DFT results

Formula & Symmetry & Case & measured & Method & Remark & Calculated energy gap [eV] \\
\hline
spinel Rh$_{2}$MgO$_{4}$ & - & start: r²SCAN & - & GW (G0W0@r2SCAN) & - & 2.90 \\
beta-Ca$_{3}$N$_{2}$ & - & - & Ca3N2 (α, anti-bixbyite, Ia-3): band gap 1.55 eV & DFT-HSE06 & - & 1.72 \\
SnTi$_{12}$Zr$_{4}$Ba$_{15}$O$_{48}$ & R3m & - & - & DFT-HSE06 & - & 3.54 \\
InZnAgSe$_{3}$ & Cm & - & - & DFT-HSE06 & - & 0.92 \\
ZrSe$_{5}$ & Cmcm & - & - & DFT-HSE06 & without spin-orbit coupling & 0.00 \\
Ca$_{6}$Ge$_{2}$O & P2$_{1}$/c & - & - & DFT-HSE06 & - & 0.84 \\
GaAl2Te3 & C2/m & - & - & DD-r2SCANH with spin-orbit coupling & - & 2.43 \\
orthorhombic HfCaO$_{3}$ & - & - & - & DFT-HSE06 & - & 6.15 \\
CrDy$_{3}$O$_{6}$ & R-3 & - & - & DFT-HSE06 & 4f levels left out & 4.81 \\
Mo$_{4}$ThNa$_{4}$O$_{16}$ & I4$_{1}$/a & - & - & DFT-HSE06 & - & 5.42 \\
Pb$_{3}$SrS$_{4}$ & R-3m & - & - & HSE06+D3 & - & 1.33 \\
tetragonal Ruddlesden-Popper Hf$_{2}$Sr$_{3}$O$_{7}$ & - & - & - & DFT-HSE06 & - & 5.27 \\
Ba8Zr7TaO24 & Pm-3m & - & - & r2SCAN0 & - & 0.00 \\
CrNb7Si8O32 & I-42m & - & - & DFT-HSE06 & - & 0.00 \\
NiAs-type NiTe & - & - & - & DFT-r2SCAN & - & 0.00 \\
BaPr2PdO5 & P4/mbm & - & - & GW (G0W0@r2SCAN) & 4f levels left out & 4.22 \\
tetragonal CuNd₅Te₄ & I4/m, no. 87 & - & - & DFT-HSE06 & 4f levels left out & 0.00 \\
ilmenite CdTiO3 & R-3 & - & CdTiO3 (R-3): band gap 4.03 eV (film, 174.85 nm, UV-Vis transmission) & G0W0 with spin-orbit coupling & - & 4.89 \\
RbTiWO5F & Ima2 & - & - & DFT-r2SCAN & - & 3.29 \\
NbMnCl$_{6}$ & P-31c & - & - & DFT-HSE06 & - & 1.52 \\
CaGe(PO4)2 & C2/c & - & - & DFT-HSE06 & - & 6.41 \\
defect chalcopyrite In$_{2}$CdTe$_{4}$ & - & - & band gap 1.15 eV (293 K, indirect, unpolarized, optical absorption) & an optimally tuned hybrid with spin-orbit coupling & - & 1.59 \\
Cs2Mg2Te3 & C2/m & - & - & DD-RSH-CAM with spin-orbit coupling & - & 3.22 \\
InCuSiSe$_{4}$ & I-4 & - & - & DD-RSH-CAM with spin-orbit coupling & - & 2.62 \\